Computed values

When RaTaNbSe₄ (radium tantalum niobium selenide) [Pbcm, No. 57] is calculated with Boltzmann equation in r²SCAN, the share of the lattice thermal conductivity that is tunnelling between modes at 300 K by the Boltzmann equation in r2SCAN is 2.00 %, the ratio of the best direction's lattice thermal conductivity to the worst's at 300 K by the Boltzmann equation in r2SCAN is 2.27, the lattice thermal conductivity in its worst direction at 300 K by the Boltzmann equation in r2SCAN is 1.70 W/(m K), the mean width of the phonons, as a share of their frequency, at 300 K by the Boltzmann equation in r2SCAN is 0.80 % and the mean lattice thermal conductivity at 300 K by the Boltzmann equation in r2SCAN is 2.93 W/(m K). When ZnBeTe2 [P-4m2] is calculated with r²SCAN, the energy of formation is -0.50 eV per atom. When GeSb4Te4 [P-3m1] is calculated with r²SCAN+D4, the net moment is 0.00 μB per atom. When KCu₃O₂ (potassium copper oxide) [C2/m, No. 12] is calculated with HSE06, the net moment is 0.00 μB per atom. When Lu2S3 [R-3c] is calculated with r²SCAN, the bulk modulus is 82 GPa. We ran r²SCAN+U with independent particles and r²SCAN+U's gap, at long wavelengths on orthorhombic SrCuO₂ and found that its long-wave birefringence by independent particles is 0.776 and its long-wave refractive index by independent particles is 2.29. We ran r²SCAN, for the best-conducting or the mean polarisation on Na₂LiAu₂Sn₂ intermetallic [P-4m2, No. 115] and found that its energy of the lowest plasmon for the best-conducting or the mean polarisation is 2.52 eV. We ran HSE06 on Li₂ZnGa₂O₅ (lithium zinc gallium oxide) [Cm, No. 8] and found that its computed band gap is 2.89 eV. When GeSiC₂ [P-4m2, No. 115] is calculated with HSE06, the computed band gap is 2.29 eV. When IrPdIn₂ intermetallic [Fm-3m, No. 225] is calculated with r²SCAN+rVV10, the energy above competing phases is 45 meV/atom and the states at Fermi level is 0.47 per eV per atom. When Ti₃O₅ (titanium oxide) [C2/m, No. 12] is calculated with r²SCAN, the largest atomic moment is 0.26 μB, the magnetisation is 0.00 T, the size of the spin polarisation at Fermi level is 0.00 % and the lead of parallel spins over the best other order is -12 meV per magnetic atom. When SnTe₃O₈ [Ia-3, No. 206] (start: r²SCAN) is calculated with G₀W₀@r²SCAN, the least direct gap by G0W0 from r2SCAN is 5.49 eV and the excess of the least direct gap over the band gap by G0W0 from r2SCAN is 0.00 eV. When Hg [Immm, No. 71] is calculated with r²SCAN, the volume is 26.6 Å³ per atom. Measurements on Hg (P21/c) find a volume of 45.13 Å³/atom (diffraction). We ran r²SCAN on KNbO2 [P-6m2] and found that its shear modulus is 96 GPa and its Young's modulus is 238 GPa. When Bi₂Te₃ (bismuth telluride) [Fddd, No. 70] is calculated with HSE06, the volume is 37.7 Å³ per atom. When Bi2Te3 (R-3m) is measured, the volume is 33.87 Å³/atom (diffraction). When ScZr4Os5 [C2/m] is calculated with r²SCAN, the density is 13.05 g/cm³, the energy above competing phases is -3 meV/atom, the cohesive energy is 7.36 eV/atom and the states at Fermi level is 0.21 per eV per atom. When HfNb₈Cd₉ intermetallic [Amm2, No. 38] is calculated with r²SCAN, the energy of formation is 0.05 eV per atom. We ran HSE06 on BaYInWO₆ [R3m, No. 160] and found that its computed least direct gap is 2.58 eV. When HgW₂Re₄Se₈ (mercury tungsten rhenium selenide) [P-1, No. 2] is calculated with HSE06, the computed least direct gap is 1.32 eV and the density is 10.02 g/cm³. When CoCuAl3 [Cmcm] is calculated with r²SCAN, the density is 4.84 g/cm³, the cohesive energy is 4.20 eV/atom and the states at Fermi level is 0.37 per eV per atom. We ran r²SCAN+rVV10 on Sr₃Ag₈TiNb₃O₁₃ [P4/n, No. 85] and found that its energy of formation is -2.22 eV per atom. We ran r²SCAN on BaCaSn₂Te₂O₁₂ [P312, No. 149] (temperature: 300) and found that its lattice thermal conductivity in its best direction at 300 K by the Boltzmann equation in r2SCAN is 6.92 W/(m K), its mean lattice thermal conductivity with one isotope of each element at 300 K by the Boltzmann equation in r2SCAN is 5.47 W/(m K), its share of the heat-carrying phonons' scattering that is by four-phonon collisions at 300 K by the Boltzmann equation in r2SCAN is 4.9 %, its free path beyond which half of the heat is carried at 300 K by the Boltzmann equation in r2SCAN is 27.7 nm, its lattice thermal conductivity along a at 300 K by the Boltzmann equation in r2SCAN is 6.92 W/(m K) and its lattice thermal conductivity along b at 300 K by the Boltzmann equation in r2SCAN is 6.92 W/(m K). When TiGeVO₆ [P4₂nm, No. 102] (gap: HSE06, wavelength: 193, period: 100, width: 27, height: 150) is calculated with Meep, on r²SCAN+U with the gap of HSE06, the wire-grid extinction ratio at 193 nm is 39.7 dB and the wire-grid transmittance at 193 nm is 35 %. When ZnTe₂ (zinc telluride) [Pa-3, No. 205] (temperature: 300) is calculated with Boltzmann equation in r²SCAN+rVV10, the mean width of the phonons, as a share of their frequency, at 300 K by the Boltzmann equation in r2SCAN is 11.30 %.